At the PET-OMat-S (machine-learned potential) level, GdYP2 (No. 166) shows a mean atomic volume of 23.2 Å3/atom.

At the DFT (LDA) level, In4P2BiSb (No. 160) shows a mean atomic volume of 29.8 Å3/atom.

According to MACE-MPA-0 (machine-learned potential), LiAlHf2O6 (No. 123) has a mean atomic volume of 13.5 Å3/atom.

At the DFT-PBEsol level, Na2HCl (R-3m) (-1.6% biaxial strain in the (0001) plane) shows a mean atomic volume of 17.9 Å3/atom.

Experiment gives PbGeO3 (R-3) a volume of 17.08 Å³/atom (293 K, diffraction). At the vdW-DF2 level, PbGeO3 (Pm-3m) shows a mean atomic volume of 13.1 Å3/atom.

When unstrained WN (P-6m2) is measured, the volume is 10.23 Å³/atom (diffraction). According to CHGNet 0.3.0 (machine-learned potential), delta-tungsten mononitride (No. 187) ((11-20) biaxial strain, ε = -0.5%) has a mean atomic volume of 10.4 Å3/atom.

In the lab, AlN (P63mc) shows a volume of 10.43 Å³/atom (diffraction). At the SevenNet-0+D3(BJ) (machine-learned potential) level, B1 aluminum nitride shows a mean atomic volume of 8.2 Å3/atom.

At the DFT-PBEsol level, Ga2PN (No. 115) (at 2 GPa) shows a mean atomic volume of 15.1 Å3/atom.

According to PET-OMAD-S (machine-learned potential), B3PAsSb (P3m1) has a mean atomic volume of 14.3 Å3/atom.

When GeSe (Pnma) is measured, the volume is 22.91 Å³/atom (diffraction). According to DFT (LDA), α-germanium selenide (No. 62) has a mean atomic volume of 21.6 Å3/atom.

At the vdW-DF-cx level, Ga2AlPAs2 (No. 8) shows a mean atomic volume of 22.6 Å3/atom.

At the SevenNet-l3i5 (machine-learned potential) level, SnTiC2 (No. 166) shows a mean atomic volume of 11.7 Å3/atom.